Calculated properties

With Stillinger-Weber (force field), we obtain for CdHgZnTe3 [P3m1] an incompressibility of 46 GPa.
Calculations on MgZn2S2Se [Imm2] with DFT-PBEsol yield a mh* (harmonic average over directions) of 0.419 mₑ.
With WC, we obtain for MgGe2SnS5 [P3m1] a calculated smallest valence-to-conduction band gap at the same k-point of 0.543 eV.
Calculations on Nb3Mo3C4 [P4mm] (+1.6% biaxial strain in the (001) plane, other dimensions held) with DFT-r2SCAN yield a calculated energy band gap of 0.00 eV.
With DFT-PBE, we obtain for HfZrTiO6 [P3m1] a formation energy of -3.15 eV/atom.
Calculations on B4 MgO (at a pressure of 4.5 GPa) with DFT-PBEsol (remark: without LO-TO splitting) yield a top zone-centre optical mode of 560 cm⁻¹. As measured, MgO (rocksalt, Fm-3m) at ambient pressure has a highest zone-centre phonon of 401 cm⁻¹ (powder, IR absorption).
With HSE06@PBE, we obtain for Sn2ZnO3 [C2/m] a calculated energy band gap of 1.97 eV.
With DFT-PBE, we obtain for Zn2GaSi [Fm-3m] (at a pressure of 8 GPa) a lattice constant a of 6.239 angstrom, a ρ of 6.250 g cm⁻³, a mean nearest-neighbour (NN) spacing of 2.702 angstrom, a shortest Zn–X distance (X in the first shell) of 2.702 angstrom, a maximum first-shell bond length around zinc of 2.702 angstrom and a relative volume change of -9.497 %.